Computed values

Task: estimate the r2SCAN+rVV10 result for LiCa2AcSe4 in P2/m, no. 10.
Answer: electron mass (along [101]) 0.31 m_e, electron mass (along b) 0.32 m_e and electron mass (along [10−1]) 3.2 m_e

Task: estimate the HSE06 result for In2TiO5 in Cmcm, no. 63.
Answer: calculated least direct gap 4.48 eV and calculated band gap with spin-orbit coupling 4.17 eV

Q: What does r2SCAN+rVV10 give for C28H30MnN4O8 in P-1, no. 2?
A: The mean electron mass is 3.60 m_e.

Task: estimate the HSE06 result for NaZrBr4 in P2/m, no. 10.
Answer: calculated band gap 1.3 eV

Q: What does r2SCAN give for Tl3WO3F3 in R3, no. 146?
A: The calculated band gap is 3.6 eV.

Q: What does r2SCAN + spin-orbit coupling give for Cs2RbInAs2 in Ibam, no. 72?
A: The valence spin splitting is 0.00 meV, the valence spin splitting coefficient α is 0.00 eV Å, the conduction spin splitting is 0.00 meV and the conduction spin splitting coefficient α is 0.00 eV Å.

Task: estimate the r2SCAN result for GdCoOsSi2 in I-4m2.
Answer: energy of formation -0.7 eV/atom

Task: estimate the r2SCAN result for Hf2Ta2Al3 in P6/mmm, no. 191.
Answer: interband ε2 (3 eV) 12 and interband ε2 (5 eV) 8.2

Task: estimate the r2SCAN result for Y2FeCoGe2C in Cm, no. 8.
Answer: states at the Fermi level per eV per atom of its element (Y 4d) 0.42, states at the Fermi level per eV per atom of its element (Fe 3d) 0.68, states at the Fermi level per eV per atom of its element (Co 3d) 0.60, states at the Fermi level per eV per atom of its element (Ge 4s) 0.018, states at the Fermi level per eV per atom of its element (Ge 4p) 0.20 and states at the Fermi level per eV per atom of its element (C 2p) 0.11

Task: estimate the r2SCAN result for Ba2PtAg3In4 in P-4m2.
Answer: states at Fermi level with spin-orbit coupling 0.55 per eV per atom

Q: What does r2SCAN give for Ca11Fe2N10 in Cm, no. 8?
A: The electron density of states mass is 2.5 m_e, the effective density of conduction states at 300 K is 1e+20 per cm³, the distance to the next conduction band of its spin is 0.17 eV, the distance to the conduction bottom of the other spin is 0.04 eV, the hole mass is 2.8 m_e and the hole density of states mass is 2.1 m_e.

Task: estimate the r2SCAN+U+rVV10 result for FeC6O4Cl2·3H2O in C2/c, no. 15.
Answer: volume 10 Å³/atom
Measurements on FeC6O4Cl2·3H2O (C2/c) find a volume of 11.12 Å³/atom (293 K, diffraction).

Task: estimate the r2SCAN+rVV10 result for LiAlH4 in I41/a.
Answer: energy of formation -0.2 eV/atom
In the lab, LiAlH4 (P21/c) shows a formation enthalpy of -116.3 kJ/mol (298.15 K).

Q: What does r2SCAN shifted to the HSE06 gap give for Th(CO3)2 in C2/c, no. 15?
A: The refractive index at long wavelengths is 1.77, the electronic permittivity is 3.13, the refractive index at 589 nm is 1.79, the birefringence at long wavelengths is 0.144, the birefringence at 589 nm is 0.150 and the Abbe number is 55.

Q: What does r2SCAN give for La5FeAu2 in Pbam, no. 55?
A: The calculated band gap is 0.0 eV.

Task: estimate the r2SCAN result for Nb3Mn8Zn in Cm.
Answer: nearest neighbours (Mn–Mn) 2.39 Å, nearest neighbours (Mn–Zn) 2.80 Å, nearest neighbours (Nb–Mn) 2.80 Å and nearest neighbours (Nb–Nb) 2.82 Å

Task: estimate the r2SCAN result for NaMgIn(SO4)3 in R3c, no. 161.
Answer: volume 13 Å³/atom

Task: estimate the r2SCAN result for V6CrRu in Cmmm, no. 65.
Answer: elastic constant (C11) 364 GPa, elastic constant (C12) 155 GPa, elastic constant (C13) 160 GPa, elastic constant (C22) 279 GPa, elastic constant (C23) 234 GPa and elastic constant (C33) 287 GPa

Q: What does r2SCAN give for BaAu3Sn4 in P4/mmm, no. 123?
A: The volume is 26 Å³/atom.

Task: estimate the r2SCAN+rVV10 result for Cs3Er3US8 in R-3m, no. 166.
Answer: hole mass (in the ab plane) 10 m_e

Q: What does r2SCAN+U give for NiMn2Fe3(PO4)6 in P1, no. 1?
A: The calculated least direct gap is 0.31 eV.

Q: What does r2SCAN give for Y2MgS3 in P-3m1?
A: The calculated band gap is 0.0 eV.

Q: What does HSE06 give for C6H6N2O2 in P2_1/c, no. 14?
A: The calculated least direct gap is 2.65 eV and the calculated band gap with spin-orbit coupling is 2.52 eV.

Task: estimate the r2SCAN+rVV10 result for V3InSb5 in P6/mmm.
Answer: magnetisation 0.026 T and spin polarisation at Fermi level 21 %